| Compound | Symmetry | System | Method | Remark | ω_max(Γ) [cm-1] | experiment |
|---|---|---|---|---|---|---|
| GeSi3 | I-42d, no. 122 | uniaxially strained by -3% along [100] | r2SCAN | without LO-TO splitting | 509 | Si0.75Ge0.25 (diamond-type random alloy, Fd-3m): highest zone-centre phonon 502 cm⁻¹ (film, 300 K, Raman scattering) |
| CdMg2Se2Te | Cmc21 | - | PBEsol | without LO-TO splitting | 285 | - |
| 1T-TaTe2 | P-3m1, no. 164 | - | HSE06+D3(BJ) | without LO-TO splitting | 236 | - |
| B8 BaO | - | uniaxially strained by -1.2% along [1-100] | HSE06 | without LO-TO splitting | 439 | unstrained BaO (Fm-3m): highest zone-centre phonon 146 cm⁻¹ (infrared TO mode) |
| BaPt4Ga | F-43m, no. 216 | - | PET-OMat-S (machine-learned potential) | without LO-TO splitting | 184 | - |
| La2CdO2 | I4/mmm, no. 139 | - | PBEsol | without LO-TO splitting | 383 | - |
| HfPd3Au2 | Cmmm, no. 65 | - | PBEsol | without LO-TO splitting | 179 | - |
| SrAsH | P21/m, no. 11 | +1.6% (010) biaxial strain | PET-OMAD-S (machine-learned potential) | without LO-TO splitting | 1887 | - |
| Co3Cu | P4/mmm | - | r2SCAN | without LO-TO splitting | 281 | - |
| Ca2MgTe3 | P-3m1 | - | r2SCAN | without LO-TO splitting | 244 | - |
| BePb3S3Se | R3m, no. 160 | - | PBEsol | without LO-TO splitting | 322 | - |
| Be2CuAlTe4 | I-42m, no. 121 | pressurized to 4.5 GPa | PBEsol | without LO-TO splitting | 509 | - |
| MgTa2S6 | C2/m, no. 12 | - | PBEsol | without LO-TO splitting | 482 | - |
| AlB2-type ZrB2 | P6/mmm | +1.5% shear strain between [0001] and [1-100] | PET-MAD-S 1.6 (machine-learned potential) | without LO-TO splitting | 683 | - |
| Li3TaO4 | C2/m, no. 12 | -2% (001) biaxial strain | PBEsol | without LO-TO splitting | 745 | - |
| Ba2CuZn | R3m, no. 160 | - | HSE06+D3(BJ) | doubtful: differences from other cells or methods may come from unequal k-meshes, smearings or other settings; without LO-TO splitting | 159 | - |
| CrGa2S4 | P-3m1, no. 164 | (0001) plane strained biaxially by +1.5%, remaining dimensions unchanged | rVV10 | without LO-TO splitting | 335 | - |
| SrPdO3 | C2/m, no. 12 | +1% (010) biaxial strain | r2SCAN | without LO-TO splitting | 614 | - |
| B19 TiNi | Pmma | - | r2SCAN | without LO-TO splitting | 271 | - |
| cassiterite (SnO2) | - | uniaxially strained by +0.8% along [110] | PBEsol | without LO-TO splitting | 726 | unstrained SnO2 (rutile, P42/mnm): highest zone-centre phonon 776 cm⁻¹ (single crystal, B2g, Raman) |
| TbFe2B2 | I4/mmm | - | PBEsol | without LO-TO splitting | 616 | - |
| ScAg2Si2 | I4/mmm, no. 139 | - | PBEsol | without LO-TO splitting | 535 | - |
| orthorhombic HCl | - | pressurized to 1 GPa | rVV10 | without LO-TO splitting | 2509 | HCl (Cmc21) at ambient pressure: highest zone-centre phonon 2748 cm⁻¹ (77 K, vibrational spectroscopy) |
| PNO2F6 | Cmmm, no. 65 | pressurized to 0.5 GPa | rVV10 | without LO-TO splitting | 2322 | - |
| A15 Cr3Ge | - | - | PBEsol | without LO-TO splitting | 330 | - |
| HgZn7Se8 | P3m1 | - | PET-MAD-S 1.6 (machine-learned potential) | without LO-TO splitting | 239 | - |
| SrPt2Hg3 | P6/mmm, no. 191 | - | HSE06 | without LO-TO splitting | 163 | - |
| PdSiF6 | R-3m, no. 166 | - | PET-MAD-S 1.6 (machine-learned potential) | without LO-TO splitting | 756 | - |
| CsRbMg2Sb2 | P4mm, no. 99 | - | PET-MAD-S 1.6 (machine-learned potential) | without LO-TO splitting | 254 | - |
| h-BN | P63/mmc | - | GFN1-xTB (tight binding) | without LO-TO splitting | 1254 | highest zone-centre phonon 1370 cm⁻¹ (hexagonal, Lorentz oscillator parameters from literature infrared data) |
| ZnPb2Sn2Te5 | Imm2 | - | r2SCAN | without LO-TO splitting | 135 | - |
| MoAu8 | I4/mmm | - | PET-OMat-S (machine-learned potential) | without LO-TO splitting | 151 | - |